Experimentally, Sb (Pm-3m) has a volume of 31.55 Å³/atom (diffraction). When antimony (Sb) (Pm-3m) is calculated with WC, the volume is 29.1 Å³ per atom.
When GaN (P63mc) at ambient pressure is measured, the highest zone-centre phonon is 692 cm⁻¹ (300 K, inelastic x-ray scattering). We ran DFT (LDA) on gallium nitride (GaN) (at 10 GPa) (remark: without LO-TO splitting) and found that its highest zone-center phonon is 764 cm⁻¹.
Measurements on unstrained InGaO3 (P63/mmc) find a volume of 11.42 Å³/atom (diffraction). We ran PET-OMat-S (machine-learned potential) on InGaO3 (R32) (-0.5% biaxial strain in the (0001) plane) and found that its volume is 11.6 Å³ per atom.
We ran DFT (PBEsol) on BN (F-43m) (+3% uniaxial strain along [111], other dimensions held) and found that its mean distance to the nearest neighbour is 1.566 Å, its shortest distance from B to its first shell of neighbours is 1.566 Å and its longest distance from B to its first shell of neighbours is 1.608 Å.
When Hf2GeSiO8 (Cmm2) is calculated with MACE-MPA-0 (machine-learned potential), the volume is 10.6 Å³ per atom.
When WMo (Cmmm) is calculated with DFT (LDA) (remark: doubtful: it includes the strain energy of another functional's geometry), the formation energy is 0.00 eV per atom.
We ran r2SCAN+rVV10 on BiSbTe2 (P3m1) (remark: doubtful: it includes the strain energy of another functional's geometry) and found that its formation energy is -0.13 eV per atom.
We ran DFT (PBE) on a freestanding sheet of ordered TiSe0.25S1.75 (+1.5% uniaxial strain along a shortest lattice vector) (remark: doubtful: the gap is so narrow that the bands may be crossed or inverted) and found that its calculated band gap is 0.05 eV.
When Ru6LaLuSi4 (P6/mmm) (at 3 GPa) is calculated with DFT (PBEsol), the volume is 15.7 Å³ per atom.
When tetragonal beryllium sulfate (at 6 GPa) is calculated with DFT (PBE), the calculated smallest direct gap is 7.689 eV.
We ran DFT (PBE) on YAlP2 (P3m1) and found that its elastic constant C13 is 48.01 GPa, its elastic constant C33 is 104.4 GPa, its elastic constant C44 is 1.04 GPa and its Poisson's ratio (Hill average) is 0.435.
When Pb3STe2 (I4/mmm) (-1.2% uniaxial strain along [001]) is calculated with DFT (PBE), the energy relative to the unstrained cell is 1.669 meV/atom and the uniaxial stress, positive in tension is -1.377 GPa.
When ordered CuCl0.25I0.75 (Cm) is calculated with HSE03, the calculated band gap is 2.10 eV.
Measurements on Ba2FeMoO6 (Fm-3m) at ambient pressure find a volume of 13.13 Å³/atom (diffraction). When cubic double perovskite barium iron molybdate (at 4.5 GPa) is calculated with MACE-MPA-0 (machine-learned potential), the volume is 13.4 Å³ per atom.
In the lab, MgCuP (Pnma) shows a = 6.532, b = 3.835, c = 7.17 Å (X-ray diffraction, on the paper's own axes). We ran DFT (PBEsol) on MgCuP (Pnma) (-1% biaxial strain in the (100) plane) and found that its lattice constant a is 6.500 Å, its lattice constant b is 3.776 Å, its lattice constant c is 6.974 Å, its density is 4.611 g/cm³, its mean distance to the nearest neighbour is 2.432 Å and its shortest distance from P to its first shell of neighbours is 2.364 Å.
When distrontium rhodate (Sr2RhO4) (I4/mmm) is calculated with CHGNet 0.3.0 (machine-learned potential), the volume is 14.2 Å³ per atom.